Within r2SCAN meta-GGA, tetragonal ordered In0.5Al0.5Sb (P-4m2) (at 4 GPa) is found to have a volumetric change of -6.656 %. tetragonal Na2Si2O5 (P4/mmm) (-1% biaxial strain in the (100) plane) was studied in MACE-MPA-0+D3(BJ) (machine-learned potential), where its elastic strain energy equals 0.769 meV/atom and its mean in-plane stress σ∥ (positive = tensile) equals -1.379 GPa. Within DFT (PBEsol), orthorhombic HfPtSi4 (Amm2) (at 4 GPa) is found to have a computed band gap of 0.00 eV. Within DFT (PBE), trigonal YScInN3 (P3m1) (-1.5% biaxial strain in the (0001) plane) is found to have a unit-cell edge length a of 3.305 Å, a unit-cell edge length c of 8.105 Å, a crystallographic density Dx of 6.296 g/cm^3, a mean nearest-neighbour distance of 2.312 Å, a shortest In–X distance (X in the first shell) of 2.335 Å and a distance from indium to the furthest atom in its first coordination sphere of 2.367 Å. hexagonal NaMg14Ta (P-6m2) was studied in WC (remark: doubtful: it includes the strain energy of another functional's geometry), where its ΔEf equals 0.13 eV atom⁻¹. Within DFT (PBEsol), MgZn2S2Se (Imm2) (on the lattice of CdZn2S2Se) is found to have a computed band gap of 1.86 eV. Within PET-MAD-S 1.6+D3(BJ) (machine-learned potential), Janus SnSSe (P3m1) is found to have a C44 of 9.83 GPa. monoclinic ordered Ge0.4Si0.6 (Cm) was studied in MACE-MPA-0 (machine-learned potential), where its V/N equals 21.4 Å³/atom. ScFe3Mn3Sn6 (P6mm) (+1.5% biaxial strain in the (0001) plane) was studied in SevenNet-0 (machine-learned potential), where its elastic strain energy equals 4.038 meV/atom and its mean in-plane stress σ∥ (positive = tensile) equals 2.405 GPa. skippenite (Bi2Se2Te) (R-3m) was studied in rev-vdW-DF2, where its crystallographic density Dx equals 7.593 g/cm^3, its mean nearest-neighbour distance equals 2.969 Å, its unit-cell edge length a equals 4.263 Å, its unit-cell edge length c equals 29.33 Å and its ⟨d⟩ from the Bi site to its 6 NNs equals 3.074 Å. Experiment gives it a density of 7.94 g/cm³ (skippenite, calculated from X-ray cell) and a = 4.183, c = 29.137 Å (tetradymite-type). Within r2SCAN meta-GGA, rocksalt TaC is found to have a V/N of 11.1 Å³/atom. Experimentally, it has a volume of 11.04 Å³/atom (diffraction). Within PET-OMAD-S (machine-learned potential), rhombohedral Y2Sc2InN5 (R3m) is found to have a bulk modulus K of 178 GPa. Within DFT-LDA, antiperovskite Sc3BPb is found to have a GH of 74.65 GPa, a Young's modulus (Voigt–Reuss–Hill average) of 175.1 GPa, a C11 of 210.6 GPa, a C12 of 28.51 GPa, a C44 of 65.36 GPa and a Poisson's ratio νH in the Hill approximation of 0.173. hexagonal TaWAs2Cl2 (P-6m2) (at 4 GPa) was studied in PBE+D3(BJ), where its V/N equals 17.3 Å³/atom. Within DFT (PBEsol), trigonal HfVC (P3m1) is found to have an average DOS within approximately ±0.2 eV of the Fermi level of 1.081 states/eV per atom, a mean magnitude of the group velocity on the Fermi surface of 2.100 10⁵ m/s, a spin polarization around the Fermi energy of -6.65 % and a largest atomic spin magnetic moment of 0.186 μB. orthorhombic ordered W0.75Mo0.25Se2 (Imm2) (-1.5% biaxial strain in the (010) plane) was studied in DFT (PBE), where its hole effective mass (harmonic mean over directions) equals 0.921 m₀. hexagonal Ba6GeN2Te (P-6m2) (+1% biaxial strain in the (0001) plane) was studied in HSE06@PBE, where its computed lowest direct band-gap energy E_dir equals 0.760 eV. Within PET-MAD-S 1.6 (machine-learned potential), tetragonal TlLi3H8N4 (I-4) is found to have a ΔEf of -0.39 eV atom⁻¹. Within DFT (PBE), monoclinic Hf2ZrSe4Te2 (C2/m) (+4.5% biaxial strain in the (100) plane, other dimensions held) (remark: doubtful: the gap is so narrow that the bands may be crossed or inverted) is found to have a computed lowest direct band-gap energy E_dir of 0.329 eV. Within r2SCAN meta-GGA, rhombohedral LaBi2FeO6 (R3) (at 15 GPa) (remark: doubtful) is found to have a me* of 4.26 m₀. Within RPBE, hexagonal ordered NbS0.5Se1.5 (P-6m2) (+1.5% biaxial strain in the (0001) plane) (remark: doubtful) is found to have an average DOS within approximately ±0.4 eV of the Fermi level of 0.715 states/eV per atom. PtSb2 (Pa-3) (on the lattice of PtBi2) was studied in r2SCAN meta-GGA, where its average DOS within approximately ±0.4 eV of the Fermi level equals 0.234 states/eV per atom. BaSrHf2Au4Bi4 (R3m) was studied in DFT (PBEsol), where its average DOS within approximately ±0.4 eV of the Fermi level equals 0.490 states/eV per atom. rhombohedral ZnSiN2 (R3m) was studied in PET-MAD-S 1.6 (machine-learned potential) (remark: without LO-TO splitting), where its ω_max(Γ) equals 1013 cm⁻¹.